In2Te3 (Cm) was studied in r²SCAN+rVV10, where its average volume per atom equals 33.1 Å³/atom. Experiment gives In2Te3 (F-43m) a volume of 35.18 Å³/atom (diffraction). RhPd3Cu12 (P4/mmm) was studied in DFT (r2SCAN), where its average volume per atom equals 12.3 Å³/atom. Within DFT (r2SCAN), Cr3MnRh4 (I4/mmm) is found to have an average volume per atom of 13.6 Å³/atom. SrY2Ga2 (P4/mbm) was studied in DFT (r2SCAN), where its average volume per atom equals 27.2 Å³/atom. Within DFT (r2SCAN), PbHg2ZnF8 (P2/m) is found to have an average volume per atom of 14.4 Å³/atom. Within DFT (r2SCAN), VNi14Pt (P4/mmm) is found to have an average volume per atom of 11.0 Å³/atom. Within r²SCAN+U, MgInCrO4 (P4_122) is found to have an average volume per atom of 11.3 Å³/atom. Within r²SCAN+rVV10, Cm2SiCl2 (P-3m1) is found to have an average volume per atom of 27.3 Å³/atom. WPdPt14 (P4/mmm) was studied in DFT (r2SCAN), where its average volume per atom equals 15.2 Å³/atom. C10H9Cl3IO4S4 (P-1) was studied in r²SCAN+rVV10, where its average volume per atom equals 13.5 Å³/atom. BaP (Pbca) was studied in r²SCAN+rVV10, where its average volume per atom equals 32.4 Å³/atom. Li2CrTiO4 (Pnma) was studied in r²SCAN+U, where its average volume per atom equals 9.1 Å³/atom. ordered Y3GeTe0.5Se1.5 (C2/m) was studied in r²SCAN+rVV10, where its average volume per atom equals 25.3 Å³/atom. Within DFT (r2SCAN), LaCo2GaN (Cmcm) is found to have an average volume per atom of 14.9 Å³/atom. Nb2Ni3Ge (P6_3/mmc) was studied in DFT (r2SCAN), where its average volume per atom equals 13.3 Å³/atom. ordered Na0.25Li0.75MgF3 (Im-3) was studied in DFT (r2SCAN), where its average volume per atom equals 10.3 Å³/atom. SrCu2P4 (I4/mmm) was studied in DFT (r2SCAN), where its average volume per atom equals 18.4 Å³/atom. Within r²SCAN+rVV10, Rb2CuCrS4 (Fddd) is found to have an average volume per atom of 25.6 Å³/atom. Within r²SCAN+rVV10, Fr6Cl5 (C2/m) is found to have an average volume per atom of 48.8 Å³/atom. Fr6BaF8 (Fm-3m) was studied in DFT (r2SCAN), where its average volume per atom equals 30.8 Å³/atom. Within DFT (r2SCAN), MgPd9Zn2 (P4/mmm) is found to have an average volume per atom of 14.7 Å³/atom. Within DFT (r2SCAN), Y8RuAu2 (C2/m) is found to have an average volume per atom of 26.6 Å³/atom. Within DFT (r2SCAN), Cd2Sn3O8 (C2/m) is found to have an average volume per atom of 13.6 Å³/atom. Within DFT (r2SCAN), Y5AuZn2 (I4/mcm) is found to have an average volume per atom of 25.6 Å³/atom. CsLiScBr5 (C2/c) was studied in r²SCAN+rVV10, where its average volume per atom equals 32.9 Å³/atom. Within r²SCAN+rVV10, C10H14MnN8O2 (P-1) is found to have an average volume per atom of 9.8 Å³/atom. In the lab, it shows a volume of 10.47 Å³/atom (123 K, diffraction). Within r²SCAN+rVV10, Ba5In4Te4Se7 (Imm2) is found to have an average volume per atom of 34.0 Å³/atom. Ca3Mg4 (P6_3/m) was studied in DFT (r2SCAN), where its average volume per atom equals 30.5 Å³/atom. Within DFT (r2SCAN), SrRuO3 (Cmcm) is found to have an average volume per atom of 12.2 Å³/atom. When SrRuO3 (Pnma) is measured, the volume is 12.08 Å³/atom (diffraction). Within r²SCAN+U, YPuO5 (C2/c) is found to have an average volume per atom of 15.2 Å³/atom. YFe2P2 (I4/mmm) was studied in DFT (r2SCAN), where its average volume per atom equals 13.9 Å³/atom. Within DFT (r2SCAN), Nd2O2(CO3) (neodymium dioxymonocarbonate) (Cmcm) is found to have an average volume per atom of 13.6 Å³/atom.